As measured, K2 O12 Se4 Zn3 (P21/c) has a volume of 16.41 Å³/atom (273 K, diffraction).
Task: estimate the r2SCAN+rVV10 result for K2 O12 Se4 Zn3 in C2/c.
Answer: volume 16 Å³ per atom

Q: What does r²SCAN give for Gd2Re2Be15 in R-3m?
A: The density is 6.32 g/cm³, the energy above competing phases is 139 meV/atom, the cohesive energy is 4.32 eV/atom and the states at Fermi level is 0.27 per eV per atom.

Q: What does r²SCAN give for Ni1 Tl2 Y6 in Immm?
A: The calculated band gap is 0.0 eV.

Q: What does r²SCAN give for Mn1 Na2 P1 in Cmcm?
A: The formation energy is -0.3 eV per atom.